Computed values

Cu2ZnSnS2Se2 (No. 42) by BEEF-vdW → formation energy -0.45 eV per atom
Mg2SnGe2O8 (No. 12) by evGW0@r2SCAN → calculated smallest direct gap 5.765 eV
Mo2Sb3 (No. 167) by MACE-MPA-0 (machine-learned potential) → shear modulus (Hill average) 28.68 GPa, Young's modulus (Hill average) 78.35 GPa, elastic constant C11 99.20 GPa, elastic constant C12 82.19 GPa, elastic constant C13 103.3 GPa, elastic constant C33 180.3 GPa
SeO2 (P42/mbc), -1.2% uniaxial strain along [100] by r2SCAN+D3(BJ) → onset of strong absorption (10 per μm) 4.388 eV, reflectance at 589 nm 13.31 %, refractive index at 589 nm 2.148, extinction coefficient at 589 nm 0.000, refractive index at 193 nm 1.962, extinction coefficient at 193 nm 1.236; vs lab value: unstrained SeO2 (P42/mbc): refractive index 1.76 (at 589 nm)
Ti4InAs3 (No. 194), ε_biax = +3% in the (11-20) plane by DFT-r2SCAN → density of states within about 0.4 eV of the Fermi level 0.665 states/eV per atom, energy relative to the unstrained cell 17.12 meV/atom, mean in-plane stress, positive in tension 5.024 GPa
monoclinic ferrocene (C10H10Fe) by HSE06+D3 → volume 9.2 Å³ per atom
As2InSe4Cl (No. 12) by r2SCAN0 → calculated band gap 2.23 eV
TiSn3S8 (No. 156) by PBEsol+DMFT → calculated band gap 0.76 eV
Rh4Co2In2BC (No. 139) by rMGGAC → calculated band gap 0.00 eV
AgAsF4 (No. 123) by DFT-HSE06 → density 5.399 g/cm³, mean distance to the nearest neighbour 2.252 Å, lattice constant a 3.657 Å, lattice constant c 5.953 Å, mean distance from the As site to its 8 nearest neighbours 2.195 Å
CrV2CN2 (No. 139) by PET-OMat-S (machine-learned potential) (remark: not the ground state) → elastic constant C44 112.4 GPa, Poisson's ratio (Hill average) 0.279, longitudinal speed of sound in a polycrystal 8.537 km/s, transverse speed of sound in a polycrystal 4.724 km/s, elastic Debye temperature 760.5 K
C4H10Se (P21), at 1 GPa by rVV10 → calculated band gap 3.25 eV
cobalt (Co) (No. 166) by DFT-PBEsol → magnetic moment 1.60 μB per atom; vs lab value: Co (phase not stated): saturation moment per atom 1.71 μB (ground state)
Y5Ti3N8 (No. 166), C2/m ordering, 50% unlike pairs by DFT (LDA) (remark: doubtful: it includes the strain energy of another functional's geometry) → energy relative to the R-3m order -0.047 meV/atom
ScBr2I (No. 12), ε_biax = +1.2% in the (001) plane by rev-vdW-DF2 → electron effective mass 1.25 electron masses
Fe2Rh5Cu (No. 139) by PBEsol+DMFT → largest lasting moment of a d shell in the paramagnet 2.404 μB, largest instantaneous moment of a d shell 2.721 μB
Hf3Rh2PdAl3 (P-62m), -2% biaxial strain in the (0001) plane by DFT-r2SCAN (remark: doubtful) → energy relative to the unstrained cell 5.881 meV/atom
Hf2CN4 (No. 164), ε_biax = +1% in the (0001) plane by PET-OMat-S+D3(BJ) (machine-learned potential) → volume 12.4 Å³ per atom
LaPdSn4 (No. 63) by PET-OMAD-S (machine-learned potential) → formation energy -0.58 eV per atom
Na2ScRuO6 (No. 225) by DFT-PBEsol → Poisson's ratio (Hill average) 0.293, longitudinal speed of sound in a polycrystal 7.786 km/s, transverse speed of sound in a polycrystal 4.212 km/s, elastic Debye temperature 612.1 K
CrAl12 (No. 204) by vdW-DF3-opt2 → volume 16.3 Å³ per atom
C10H10F6IN2P (No. 12), ε_biax = -1% in the (100) plane by r2SCAN+D4 → volume 11.7 Å³ per atom; vs lab value: unstrained C10H10F6IN2P (C2/m): volume 12.43 Å³/atom (170 K, diffraction)
K2InBiI6 (No. 146) by DFT-r2SCAN → formation energy -1.13 eV per atom
TiCuSi (P63/mmc) by OFR2 → calculated band gap 0.00 eV